DFT results

| Crystal | Space group | Case | Theory | Volume [Å³ per atom] | experiment |
|---|---|---|---|---|---|
| CoAl2Si | P21/m | - | r²SCAN | 13.3 | - |
| NbMn2AlC2 | P63/mmc | - | r²SCAN | 11.5 | - |
| Ru3Bi5 | P-1 | - | r2SCAN+rVV10 | 27.7 | - |
| ZrSnO3 | R-3c | - | r2SCAN+rVV10 | 13.8 | - |
| BaMo2O6 | Cmcm | - | r²SCAN | 13.9 | - |
| Cu2ZnGeTe3S | Cm | - | r2SCAN+rVV10 | 24.4 | - |
| YScMnNiIr | P4/nmm | - | r²SCAN | 18.4 | - |
| MnFeN2 | I-42d | - | GGA-PBEsol | 9.2 | - |
| LaMn4C4 | Cm | - | r²SCAN | 11.6 | - |
| Sr2GaSnN3 | Pnma | - | r²SCAN | 16.6 | - |
| Bi2RuO5 | P1 | - | r2SCAN+rVV10 | 13.8 | - |
| SrFeF5 | C2/c | - | r²SCAN | 16.0 | SrFeF5 (P21/c): volume 13.46 Å³/atom (diffraction) |
| ScFeAl | Imma | - | r²SCAN | 16.2 | - |
| LaTiVN4 | P21/c | - | r²SCAN | 14.2 | - |
| Ba3Bi2Se6 | R-3m | no spin | r²SCAN | 33.4 | - |
| Zn4InP5 | P-1 | - | r2SCAN+rVV10 | 19.6 | - |
| CuAu5Se3 | P1 | - | r2SCAN+rVV10 | 20.7 | - |
| ZrNbSi2 | Pmmn | - | r²SCAN | 16.4 | - |
| AgScIr2O6 | Cmmm | - | r²SCAN | 10.8 | - |
| Cu2MnTiO6 | P-3m1 | - | r2SCAN+U | 12.4 | - |
| KIrSi | P4/nmm | - | r2SCAN+rVV10 | 23.1 | - |
| MgVO2 | P21/c | - | r²SCAN | 9.5 | - |
| BaAg2MnO6 | C2/m | - | r²SCAN | 15.1 | - |
| ordered Mg0.4Cd0.6S | Imm2 | - | r²SCAN | 24.2 | - |
| V4InSn7 | Amm2 | - | r²SCAN | 21.6 | - |
| Hf3WN6 | Ia-3 | nonmagnetic calculation | r²SCAN | 12.2 | - |
| LaNbO | P4/nmm | - | r²SCAN | 17.5 | - |
| AlHfVO6 | P212121 | - | r²SCAN | 9.8 | - |
| rocksalt-derived Mg2NbN3 | C2/m | - | r²SCAN | 10.4 | - |
| YAg2ScO4 | Pnnm | - | r²SCAN | 15.1 | - |
| Cu2TaAl | Cm | - | r²SCAN | 13.8 | - |
| CuSc3O6 | Imma | - | r²SCAN | 11.5 | - |